crystal	space group	system	theory	remark	result	expt.
monoclinic Ba2Cu2HfS5	C2/m	-	HISS	-	mean atomic volume 22.4 Å³ per atom	-
rock-salt NbC	Fm-3m	+1% biaxial strain in the (110) plane	HSE06 hybrid DFT	-	mean atomic volume 11.2 Å³ per atom	unstrained NbC (Fm-3m): volume = 11.16 Å³/atom (diffraction)
hexagonal NiSiTi	P-62m	-	HSE06 hybrid DFT	doubtful: it includes the strain energy of another functional's geometry	E_f -0.84 eV per atom	-
monoclinic Ga2InN3Zr6	C2/m	-	r2SCAN meta-GGA	-	crystallographic density Dx 7.045 g/cc; mean distance to the closest neighbouring atom 2.439 Å; cell parameter a 5.661 Å; b lattice parameter 9.795 Å; cell length c 7.414 Å; lattice parameter β (conventional cell) 104.7 degrees	-
1T-silicon ditelluride	-	(0001) biaxial strain, ε∥ = +2.4%, ε⊥ = 0	r2SCAN+rVV10	-	DOS within ~0.2 eV of EF 0.451 states/eV per atom; average Fermi velocity 4.182 10⁵ m/s; strain energy per atom 13.52 meV/atom; average in-plane normal stress (+ tensile, − compressive) 3.026 GPa	-
rhombohedral Ag2Cl6NaSc	R-3	uniaxially strained by +2% along [1-100]	r2SCAN meta-GGA	-	strain averaged over the two transverse directions -0.697 %	-
CuAg3	Pm-3m	-	WC	-	calculated band-gap energy 0.00 eV	-
LaHf2Zn3In6	C2/m	-	r2SCAN meta-GGA	-	crystallographic density Dx 8.945 g/cc; mean distance to the closest neighbouring atom 2.983 Å; cell parameter a 10.85 Å; b lattice parameter 6.239 Å; cell length c 7.578 Å; lattice parameter β (conventional cell) 90.08 degrees	-
orthorhombic barium pyroarsenate	Imma	-	HSE06 hybrid DFT	without LO-TO splitting	highest Γ-point phonon frequency 835 cm⁻¹	-
rhombohedral Cl2SSr2	R-3m	-	PET-OMAD-S+D3(BJ) (machine-learned potential)	-	bulk modulus 28 GPa	-
orthorhombic BrFOSn2	Cmme	[010], [001] shear strain component = +5.4%	SevenNet-l3i5 (machine-learned potential)	-	strain energy per atom -0.428 meV/atom; τ 0.351 GPa	-
tetragonal BrFK	I4/mmm	-	AM05	-	mean atomic volume 24.7 Å³ per atom	-
rhombohedral H6Li2MgZn	R3	external pressure of 6 GPa	r2SCAN+D4	-	average electronic part of the relative permittivity 4.465; directionally averaged long-wavelength refractive index 2.113; birefringence Δn (ne − no) 0.029	-
wurtzite cadmium sulfide	P6_3mc	uniaxially strained by -2.25% along [1-100]	PET-OMAD-S (machine-learned potential)	-	lowest zone-center optical phonon frequency (negative if imaginary) 40.80 cm⁻¹	-
triclinic Cd2MgPbSSe2Te	P1	-	PET-OMat-S (machine-learned potential)	-	mean atomic volume 31.2 Å³ per atom	-
monoclinic PtSeTe	C2/m	-	GGA-PBEsol	without LO-TO splitting	highest Γ-point phonon frequency 208 cm⁻¹	-
sphene (calcium titanium silicate)	C2/c	-	rigid-ion Morse (force field)	-	mean atomic volume 11.7 Å³ per atom	volume = 11.45 Å³/atom (diffraction)
orthorhombic Ag3LaSi2	Cmmm	-	GGA-PBEsol	-	mean atomic volume 18.8 Å³ per atom	-
MnCrAlB2	C2/m	-	HSE06 hybrid DFT	-	mean atomic volume 8.9 Å³ per atom	-
monoclinic Br3ClH3I2Li3	Cm	biaxial ε∥ = -0.5%, (001) plane	MACE-MPA-0+D3(BJ) (machine-learned potential)	-	strain energy per atom 0.117 meV/atom; average in-plane normal stress (+ tensile, − compressive) -0.154 GPa	-
tetragonal BiNY2	P4/nmm	-	r2SCAN meta-GGA	-	DOS within ~0.2 eV of EF 0.069 states/eV per atom	-
RbH	R3m	-	BLYP	-	mean atomic volume 28.9 Å³ per atom	RbH (Fm-3m): volume = 27.50 Å³/atom (diffraction)
fluorite-type cobalt disilicide	-	biaxial ε∥ = +2%, (001) plane	AM05	-	mean atomic volume 12.6 Å³ per atom	unstrained CoSi2 (Fm-3m): volume = 12.87 Å³/atom (diffraction)
hexagonal BCaCu3	P-6m2	-	MACE-MPA-0 (machine-learned potential)	-	polycrystalline shear modulus in the Voigt-Reuss-Hill approximation 31.82 GPa; polycrystalline Young's modulus (Hill) 83.09 GPa; stiffness matrix element C11 134.8 GPa; stiffness matrix element C12 49.13 GPa; stiffness matrix element C13 51.03 GPa; stiffness matrix element C33 84.34 GPa	-